Ge1 Si1 Te3 (P$\bar{1}$) | r2SCAN+rVV10 | B$_{0}$ 12 GPa
I2 Mg2 Te1 (R$\bar{3}$m) | HSE06+D3 | calculated minimum direct energy gap 3.22 eV | calculated E$_{g}$ (with SOC) 2.04 eV | mass density 4.90 g/cm³ | energy above the convex hull of competing phases 12 meV per atom
InTe (P63/mmc) | HSE06+D3 | average volume per atom 33.9 A^3/atom [measured: InTe (Fm-3m): volume = 29.22 Å³/atom (diffraction)]
Ni1 O6 Sb2 (P4$_{2}$/mnm) | r2SCAN+U | calculated minimum direct energy gap 1.97 eV | calculated E$_{g}$ (with SOC) 1.94 eV [measured: Ni1 O6 Sb2 (tetragonal trirutile, P42/mnm): band gap = 3.2 eV (powder, nanostructure, UV-vis absorption)]
Ag1 Al1 Se4 Sn1 (I$\bar{4}$), (100) surface | r²SCAN | surface energy per unit area 0.50 J m-2
Li2MnSiO4 (Pmn21) | r2SCAN+U | B$_{0}$ 95 GPa
O6 Th1 Y3 (P2$_{1}$/m) | r²SCAN | formation energy from the elements -3.72 eV atom⁻¹
Ag8Mg16Al7SbTe32 (I-42m) | HSEsol | average volume per atom 31.8 A^3/atom
V64CuAl31C32 (P-6m2) | r²SCAN | mass density 4.99 g/cm³ | energy above the convex hull of competing phases 4 meV per atom | cohesive energy 5.72 eV atom⁻¹ | DOS at the Fermi level 0.58 per eV per atom
Ni1 Pr1 Si2 (Cmcm) | PBEsol | B$_{0}$ 125 GPa
Ga7 Pt3 (Im$\bar{3}$m), neutral platinum vacancy ($\mathrm{V_{Pt}}$) | r²SCAN | ΔM$_{tot}$ per vacancy 0.00 μB
ScHf4N5 (I4/m) | r²SCAN | mass density 11.95 g/cm³ | energy above the convex hull of competing phases 10 meV per atom | cohesive energy 7.33 eV atom⁻¹ | DOS at the Fermi level 0.27 per eV per atom